Calculated properties

| Compound | Symmetry | System | Theory | Result | measured |
|---|---|---|---|---|---|
| Cd3Zn2S2Te3 | Imm2 | (100) surface, 4.3 Å film | HISS | calculated minimum vertical band gap 2.479 eV | - |
| Ba2InO3F | P4/nmm | (100) face, film 8.3 angstroms in thickness | sX-LDA | calculated minimum vertical band gap 2.885 eV | - |
| MgOsO4 | Cmmm | - | HSE06 | calculated minimum vertical band gap 1.725 eV; directional harmonic mean hole mass ⟨1/mh*⟩⁻¹ 1.367 m0 | - |
| Cs2BaCd2O4 | C2/m | - | HSE06 | calculated minimum vertical band gap 2.862 eV | - |
| monoclinic Lu2O3 | C2/m | (100) surface, 4.5 Å film | HSE06 | calculated minimum vertical band gap 4.119 eV | bulk Lu2O3 (Ia-3): band gap 5.5 eV |
| diindium pentatelluride(II) | C2/c | - | HSE06+D3(BJ) | calculated minimum vertical band gap 1.300 eV | - |
| K2SCl4Br2 | I4/m | - | HSEsol | calculated minimum vertical band gap 2.906 eV | - |
| TlHfS2F | P21/m | (010) surface, 7.3 Å film | HLE16 | calculated minimum vertical band gap 2.605 eV | - |
| Cu4ZrS4 | I-42m | (001) face, film 10.7 angstroms in thickness | LDA | calculated minimum vertical band gap 1.453 eV | - |
| MgCdZnTe3 | Cm | (010) surface, 8.9 Å film | HSE06 | calculated minimum vertical band gap 2.732 eV | - |
| ordered Mg0.2Hg0.8Se | I-4m2 | (100) face, film 4.3 angstroms in thickness | BEEF-vdW | calculated minimum vertical band gap 1.221 eV | - |
| zinc metasilicate | Pnc2 | - | HSE06 | calculated minimum vertical band gap 5.020 eV | - |
| SrTe | P63/mmc | - | HSE06 | calculated minimum vertical band gap 2.907 eV | SrTe (Fm-3m): smallest direct gap 3.6 eV (optical spectroscopy) |
| SrAlSiH | P3m1 | (11-20) surface, 16.8 Å film | HSEsol | calculated minimum vertical band gap 1.501 eV | - |
| HgIn4As4Se | R3m | (11-20) face, film 4.3 angstroms in thickness | AM05 | calculated minimum vertical band gap 1.905 eV | - |
| ZnAlAsS | R3m | (11-20) face, film 9.8 angstroms in thickness | HSE06 | calculated minimum vertical band gap 2.763 eV | - |